r²SCAN+rVV10 run on Cs2Hf3Se6 [C2/m] finished: volume = 29 Å³/atom
r²SCAN+rVV10 run on Pb5ZrTi4O15 [Cmm2] finished: volume = 13 Å³/atom
r²SCAN+rVV10 run on MoSn2 [P6_222] finished: volume = 21 Å³/atom
r²SCAN run on YMgCd [P-62m] finished: volume = 25 Å³/atom
HSE06+D3 run on Cu2ZnGeSe2S2 [C2] finished: volume = 20 Å³/atom
r²SCAN run on Hf2RuAl3 [P6_3/mmc] finished: volume = 17 Å³/atom
HSE run on LiSmMo2O8 [P2/c] finished: volume = 12 Å³/atom
r²SCAN run on Zr2CoCuSn2 [P3m1] finished: volume = 19 Å³/atom
r²SCAN run on Ti2NbO6 [P-31m] finished: volume = 11 Å³/atom
GGA-PBEsol run on CaY2O2 [I4/mmm] finished: volume = 25 Å³/atom
r²SCAN run on ScZn12 [I4/mmm] finished: volume = 15 Å³/atom; vs measured: volume 15.36 Å³/atom (diffraction)
r²SCAN run on Sr2Ca(BO3)2 [C2/m] finished: volume = 13 Å³/atom